{"formula": "tetragonal Ba₂Sr₂Ag", "sg": "No. 123", "case": "keeping the Ba₂Sr₂Cu lattice", "xc": "DFT-r2SCAN", "resistivity from phonons at 300 K (in the basal plane) [μΩ cm]": 58.23, "resistivity from phonons at 300 K (along c) [μΩ cm]": 66.20, "electron-phonon coupling constant λ": 0.285, "electrons' mean free path at 300 K [nm]": 5.767}
{"formula": "hexagonal La₂PtRhP₂", "sg": "No. 187", "xc": "DFT-PBEsol", "resistivity from phonons at 300 K (in the basal plane) [μΩ cm]": 23.97, "resistivity from phonons at 300 K (along c) [μΩ cm]": 554.6, "electron-phonon coupling constant λ": 0.339, "electrons' mean free path at 300 K [nm]": 7.584}
{"formula": "tetragonal GaRh₃", "sg": "No. 139", "xc": "DFT-PBEsol", "resistivity from phonons at 300 K (in the basal plane) [μΩ cm]": 26.91, "resistivity from phonons at 300 K (along c) [μΩ cm]": 41.72, "electron-phonon coupling constant λ": 0.233, "electrons' mean free path at 300 K [nm]": 7.147}
{"formula": "trigonal TaCo₂P₂", "sg": "No. 164", "case": "keeping the ZrCo₂P₂ lattice", "xc": "DFT-PBEsol", "resistivity from phonons at 300 K (in the basal plane) [μΩ cm]": 31.26, "resistivity from phonons at 300 K (along c) [μΩ cm]": 22.66, "electron-phonon coupling constant λ": 0.378, "electrons' mean free path at 300 K [nm]": 5.248}
{"formula": "cubic rhenium trioxide", "case": "+1.5% uniaxial deformation along [111], cell otherwise fixed", "xc": "DFT-PBEsol", "resistivity from phonons at 300 K (in the basal plane) [μΩ cm]": 5.617, "resistivity from phonons at 300 K (along c) [μΩ cm]": 5.427, "electron-phonon coupling constant λ": 0.208, "electrons' mean free path at 300 K [nm]": 24.86, "expt.": "unstrained ReO3 (Pm-3m): resistivity 6.95 μΩ cm (300 K), resistivity 9.2 μΩ cm (295 K)"}
{"formula": "tetragonal LaPt₂Cd₂", "sg": "No. 139", "xc": "DFT-r2SCAN", "resistivity from phonons at 300 K (in the basal plane) [μΩ cm]": 23.16, "resistivity from phonons at 300 K (along c) [μΩ cm]": 18.22, "electron-phonon coupling constant λ": 0.446, "electrons' mean free path at 300 K [nm]": 7.432}
{"formula": "PtAl4Si", "sg": "R-3m", "xc": "DFT-r2SCAN", "resistivity from phonons at 300 K (in the basal plane) [μΩ cm]": 11.91, "resistivity from phonons at 300 K (along c) [μΩ cm]": 29.02, "electron-phonon coupling constant λ": 0.484, "electrons' mean free path at 300 K [nm]": 9.868}
{"formula": "BaNiSn3", "sg": "I4mm", "case": "on the lattice of SrNiSn3", "xc": "DFT-PBEsol", "resistivity from phonons at 300 K (in the basal plane) [μΩ cm]": 16.10, "resistivity from phonons at 300 K (along c) [μΩ cm]": 22.92, "electron-phonon coupling constant λ": 0.276, "electrons' mean free path at 300 K [nm]": 11.58}
{"formula": "WMo2", "sg": "P4/nmm", "xc": "DFT-PBEsol", "resistivity from phonons at 300 K (in the basal plane) [μΩ cm]": 5.773, "resistivity from phonons at 300 K (along c) [μΩ cm]": 6.214, "electron-phonon coupling constant λ": 0.377, "electrons' mean free path at 300 K [nm]": 12.91}
{"formula": "ZrCo2BSi", "sg": "I4mm", "xc": "DFT-r2SCAN", "resistivity from phonons at 300 K (in the basal plane) [μΩ cm]": 26.79, "resistivity from phonons at 300 K (along c) [μΩ cm]": 10.99, "electron-phonon coupling constant λ": 0.304, "electrons' mean free path at 300 K [nm]": 7.606}
{"formula": "hexagonal ZnZr₆Sn", "sg": "No. 187", "xc": "DFT-PBEsol", "remark": "doubtful", "resistivity from phonons at 300 K (in the basal plane) [μΩ cm]": 92.37, "resistivity from phonons at 300 K (along c) [μΩ cm]": 57.77, "electron-phonon coupling constant λ": 0.234, "electrons' mean free path at 300 K [nm]": 6.314}
{"formula": "tetragonal TiPtAuCu", "sg": "No. 119", "xc": "DFT-PBEsol", "remark": "doubtful", "resistivity from phonons at 300 K (in the basal plane) [μΩ cm]": 47.99, "resistivity from phonons at 300 K (along c) [μΩ cm]": 84.23, "electron-phonon coupling constant λ": 0.208, "electrons' mean free path at 300 K [nm]": 10.72}
{"formula": "rhombohedral HfTiNS", "sg": "No. 160", "xc": "DFT-r2SCAN", "resistivity from phonons at 300 K (in the basal plane) [μΩ cm]": 40.18, "resistivity from phonons at 300 K (along c) [μΩ cm]": 36.34, "electron-phonon coupling constant λ": 0.874, "electrons' mean free path at 300 K [nm]": 2.608}
{"formula": "hexagonal Mo₂GaC", "sg": "No. 187", "xc": "DFT-r2SCAN", "resistivity from phonons at 300 K (in the basal plane) [μΩ cm]": 24.11, "resistivity from phonons at 300 K (along c) [μΩ cm]": 62.05, "electron-phonon coupling constant λ": 0.614, "electrons' mean free path at 300 K [nm]": 4.280}
{"formula": "HfTi3Cu2", "sg": "P4mm", "xc": "DFT-r2SCAN", "resistivity from phonons at 300 K (in the basal plane) [μΩ cm]": 31.21, "resistivity from phonons at 300 K (along c) [μΩ cm]": 55.37, "electron-phonon coupling constant λ": 0.346, "electrons' mean free path at 300 K [nm]": 5.971}
{"formula": "RuCu3", "sg": "P-6m2", "xc": "DFT-r2SCAN", "resistivity from phonons at 300 K (in the basal plane) [μΩ cm]": 15.71, "resistivity from phonons at 300 K (along c) [μΩ cm]": 21.93, "electron-phonon coupling constant λ": 0.827, "electrons' mean free path at 300 K [nm]": 5.714}